Computed values

With GGA-PBEsol, we obtain for PbTaTe3 (space group P6_3/mmc) (under an applied pressure of 1 GPa) a N(E) within ~0.2 eV of EF of 0.572 states/eV per atom. Calculations on Sc2Au2Sn (space group P4/mbm) with PET-OMat-S (machine-learned potential) yield an atomic volume of 20.7 Å3/atom. Measurements on CaMg2Bi2 (P-3m1) find a hole mass of 0.46 m_e (single crystal, density-of-states mass from room-temperature Seebeck and Hall data). Calculations on CaMg2Bi2 (space group P-3m1) with GGA-PBE yield a hole conductivity effective mass (directional harmonic mean) of 0.101 m0. Experiment gives Ni6BSi2 (P-62m) a = 6.105, c = 2.895 Å (diffraction). Calculations on Ni6BSi2 (space group P-62m) with GGA-PBE yield a unit cell dimension a of 6.128 angstrom, a lattice parameter c of 2.861 angstrom, a density ρ of 7.479 g cm⁻³, an average nearest-neighbor distance ⟨dNN⟩ of 2.237 angstrom, a d_min(Ni–first shell) of 2.071 angstrom and a maximum first-shell bond length around nickel of 2.861 angstrom. Calculations on MgHgZn3S5 (space group R3m) with GGA-PBEsol yield a unit cell dimension a of 3.891 angstrom, a lattice parameter c of 48.16 angstrom, a density ρ of 4.586 g cm⁻³ and an average nearest-neighbor distance ⟨dNN⟩ of 2.353 angstrom. Calculations on a two-dimensional structure of Sb2S3 (in the unit cell of Sb2Se3) with GGA-PBE yield an average nearest-neighbor distance ⟨dNN⟩ of 2.544 angstrom, a thickness d from the bottommost to the topmost atom of 5.097 angstrom and a mean radius of the first coordination shell around the sulfur site of 2.801 angstrom. With GGA-PBEsol, we obtain for a two-dimensional structure of MgH2O2 a lowest zone-center optical phonon frequency (negative if imaginary) of 273.9 1/cm. Calculations on Ta2Nb3N5 (space group R-3m) with r2SCAN meta-GGA yield a ΔEf of -1.06 eV per atom. With PET-MAD-S 1.6 (machine-learned potential), we obtain for Mg4SiGe (space group R-3m) ((0001)-plane biaxial strain: +1.6%) (remark: without LO-TO splitting) an ω_max(Γ) of 297 1/cm. With PET-OMat-S (machine-learned potential), we obtain for Cs2PbGeCl6 (space group P4/mmm) a ΔEf of -1.59 eV per atom. With PET-OMat-S (machine-learned potential), we obtain for TiTaMo (space group Imma) an atomic volume of 17.0 Å3/atom. With GGA-PBE, we obtain for Ge4SSe2Te (space group Pmm2) a N(E) within ~0.2 eV of EF of 0.015 states/eV per atom.